compound  symmetry  system  functional  remark  result  experiment
HfV2SSe5  P3m1  -  DFT (LDA)  -  DOS within ~0.2 eV of E_F 0.482 states/eV per atom; spin polarization near the Fermi level 32.94 %; maximum spin magnetic moment on a single atom 0.934 μ_B  -
Hf2TiMoN4  P2/m  -  HSE03  -  DOS within ~0.2 eV of E_F 0.219 states/eV per atom  -
HfTe  P-6m2  -  SCAN  -  DOS within ~0.2 eV of E_F 0.120 states/eV per atom  -
Ca4La4IrRu  I4/mmm  -1% biaxial strain in the (001) plane  mBEEF  -  DOS within ~0.2 eV of E_F 0.834 states/eV per atom  -
Mg2LaZn2  I4/mmm  (110) in-plane biaxial strain of -2%  TM  -  DOS within ~0.2 eV of E_F 0.846 states/eV per atom; energy relative to the unstrained structure 6.792 meV/atom; average in-plane stress (σ_xx + σ_yy)/2 (tensile > 0) -2.160 GPa  -
Mg3Au3Ge  R-3m  -  mBEEF  -  DOS within ~0.2 eV of E_F 0.319 states/eV per atom  -
Zr6In2N  Fm-3m  with the lattice vectors of Ti6In2N  HISS  -  DOS within ~0.2 eV of E_F 0.856 states/eV per atom  -
Rh2PtNiAl4  R-3m  +4.5% shear strain between [1-100] and [0001]  DFT (LDA)  -  DOS within ~0.2 eV of E_F 0.496 states/eV per atom  -
CuAl  Pm-3m  (001) in-plane biaxial strain of +2.4%  DFT-PBEsol  -  DOS within ~0.2 eV of E_F 0.293 states/eV per atom; mean Fermi velocity ⟨v_F⟩ 9.366 10⁵ m/s; average in-plane stress (σ_xx + σ_yy)/2 (tensile > 0) -1.424 GPa  -
Nb  -  (001) in-plane biaxial strain of +2%  SG4  -  DOS within ~0.2 eV of E_F 1.531 states/eV per atom; mean Fermi velocity ⟨v_F⟩ 5.448 10⁵ m/s; isotropically averaged Drude plasma energy 9.165 eV; Drude ħω_p (ab-plane component) 9.015 eV; c-axis Drude plasma frequency 9.459 eV; ρ × λ (directional average) 3.923 10⁻¹⁶ Ω m²  unstrained Nb (Im-3m): plasma energy 7.21 eV (from infrared Drude fit, optical), product of resistivity and mean free path 3.7 10⁻¹⁶ Ω m² (the empirical constant of Goodman and Kuhn)
1T-ZrTe2  P-3m1  +1.5% uniaxial strain along [1-100]  r2SCAN+D3(BJ)  -  DOS within ~0.2 eV of E_F 0.204 states/eV per atom; mean Fermi velocity ⟨v_F⟩ 3.712 10⁵ m/s; energy relative to the unstrained structure 1.424 meV/atom; σ (uniaxial, tension positive) 1.018 GPa  -
NbRh2Pd  P4/mmm  -  DFT-PBEsol  -  DOS within ~0.2 eV of E_F 0.743 states/eV per atom; mean Fermi velocity ⟨v_F⟩ 3.462 10⁵ m/s; modulus of rigidity (Hill average) 133.0 GPa; VRH-averaged elastic modulus E 341.6 GPa; c11 392.9 GPa; c12 191.5 GPa  -
PdCo3Si4  R3  -  DFT-PBEsol  -  DOS within ~0.2 eV of E_F 0.432 states/eV per atom; modulus of rigidity (Hill average) 93.66 GPa; VRH-averaged elastic modulus E 246.6 GPa; c11 350.1 GPa; c12 155.9 GPa; c13 159.0 GPa  -
ScSn2  Cmcm  -  r2SCAN+D3(BJ)  -  DOS within ~0.2 eV of E_F 0.430 states/eV per atom  -
Sn3Ge4C  P3m1  uniaxially strained by +1% along [0001]  PBEsol+D3(BJ)  doubtful  DOS within ~0.2 eV of E_F 0.126 states/eV per atom  -
TiNi4Au  F-43m  -  DFT-PBEsol  -  DOS within ~0.2 eV of E_F 0.648 states/eV per atom; modulus of rigidity (Hill average) 101.6 GPa; VRH-averaged elastic modulus E 263.4 GPa; c11 333.4 GPa; c12 157.4 GPa; c44 111.7 GPa  -
Nb2Ti3Mn  R-3m  -  DFT (r2SCAN)  -  DOS within ~0.2 eV of E_F 0.761 states/eV per atom  -
MgGa2Zn2  I4/mmm  -  mBEEF  -  DOS within ~0.2 eV of E_F 0.261 states/eV per atom  -
HfZr2N  Immm  -  optPBE-vdW  -  DOS within ~0.2 eV of E_F 0.578 states/eV per atom; mean Fermi velocity ⟨v_F⟩ 3.645 10⁵ m/s  -
WNbMo4  P-3m1  -  rev-vdW-DF2  -  DOS within ~0.2 eV of E_F 0.540 states/eV per atom  -
SrAuZn3  I4mm  -  r2SCAN+SOC  -  DOS within ~0.2 eV of E_F 0.481 states/eV per atom  -
MgIrCuAl  F-43m  -  WC  -  DOS within ~0.2 eV of E_F 0.348 states/eV per atom; mean Fermi velocity ⟨v_F⟩ 8.194 10⁵ m/s  -
BiInSb2Se6  Imm2  -  rSCAN  doubtful  DOS within ~0.2 eV of E_F 0.408 states/eV per atom  -
GaIn3As4  P2/m  at 1.5 GPa  HSEsol  -  DOS within ~0.2 eV of E_F 0.269 states/eV per atom  -
La4O  Pm-3m  -  DFT-PBEsol  -  DOS within ~0.2 eV of E_F 1.163 states/eV per atom  -
ordered Si1.5Ge0.5C  I-4m2  -  GFN1-xTB (tight binding)  -  DOS within ~0.2 eV of E_F 0.079 states/eV per atom  -
W2SiC  Imm2  -  DFT-PBEsol  -  DOS within ~0.2 eV of E_F 0.287 states/eV per atom; mean Fermi velocity ⟨v_F⟩ 4.525 10⁵ m/s; modulus of rigidity (Hill average) 132.0 GPa; VRH-averaged elastic modulus E 335.3 GPa; Poisson's ratio (Voigt–Reuss–Hill average) 0.270; longitudinal sound velocity v_l (polycrystalline) 5.574 km s⁻¹  -
Cu6MgAl  P-6m2  -  DFT (LDA)  doubtful  DOS within ~0.2 eV of E_F 0.334 states/eV per atom  -
Sc2Ni2Ge  Immm  (010)-plane biaxial strain: +3%, cell clamped out of plane  hybrid DFT (HSE06)  -  DOS within ~0.2 eV of E_F 0.447 states/eV per atom; energy relative to the unstrained structure 23.60 meV/atom; average in-plane stress (σ_xx + σ_yy)/2 (tensile > 0) 7.543 GPa  -
orthorhombic PtSi  -  -  OFR2  -  DOS within ~0.2 eV of E_F 0.227 states/eV per atom  -
TaRu2Cu  I-4m2  -  DFT-PBEsol  -  DOS within ~0.2 eV of E_F 1.264 states/eV per atom; mean Fermi velocity ⟨v_F⟩ 2.146 10⁵ m/s; modulus of rigidity (Hill average) 96.08 GPa; VRH-averaged elastic modulus E 257.1 GPa; c11 333.8 GPa; c12 254.2 GPa  -
Sc2ZnAl3  R-3m  (0001) in-plane biaxial strain of -0.75%  DFT (r2SCAN)  -  DOS within ~0.2 eV of E_F 0.651 states/eV per atom; energy relative to the unstrained structure 1.352 meV/atom; average in-plane stress (σ_xx + σ_yy)/2 (tensile > 0) -1.722 GPa  -